Calculated properties

Fe4Co3Ni [Im-3m], -2% uniaxial strain along [111] by DFT (PBE) => magnetic moment per atom 2.10 μB/atom
stannite CdCu₂GeSe₄ [I-42m, tetragonal], +0.75% (110) biaxial strain by r2SCAN meta-GGA => relative change in the (110) interplanar spacing -0.618 %
rock-salt SrTe by DFT (PBEsol) => G_Hill 21.94 GPa, isotropic Young's modulus in the Voigt–Reuss–Hill (VRH) scheme 54.66 GPa, elastic stiffness c11 86.64 GPa, elastic stiffness c12 10.43 GPa, elastic stiffness c44 14.90 GPa
AlO₄Ta [I-4m2, tetragonal] by DFT (PBEsol) (remark: without LO-TO splitting) => ω_max(Γ) 732 1/cm
F₅Li₂OSb [P3₁, trigonal], +0.8% (0001) biaxial strain by DFT (PBE) => strain-induced change in total energy -0.052 meV atom⁻¹, mean in-plane stress (negative in compression) 0.591 GPa
AlCuS₄Zn₂ [I-42m, tetragonal] by PW91 => hole eff. mass (directional harmonic avg.) 0.592 m_e
HfN₃W₂ [P-3m1, trigonal] by DFT (PBEsol) => cell volume per atom 10.4 Å3/atom
CoFe₂Mn₂ [Cm, monoclinic], +2.4% (001) biaxial strain by MEAM (force field) => strain-induced change in total energy 6.879 meV atom⁻¹, mean in-plane stress (negative in compression) 3.438 GPa
In3AlAs3Sb [Pmm2] by PET-OMAD-S (machine-learned potential) => G_Hill 25.83 GPa, isotropic Young's modulus in the Voigt–Reuss–Hill (VRH) scheme 66.69 GPa
B₂Mn₅Si [I4/mcm, tetragonal] by LAK => magnetic moment per atom 1.26 μB/atom; vs observed: saturation moment per atom = 0.7662 μB (polycrystal, 5 K, SQUID magnetometry)
K4NaCl5 [C2/m], -2% biaxial strain in the (001) plane by DFT (PBE) => first-shell K bond distance (max.) 3.228 Å, relative change in the (001) interplanar spacing 1.470 %
Fe3Au [Pm-3m] by DFT-LDA => formation energy from the elements 0.18 eV per atom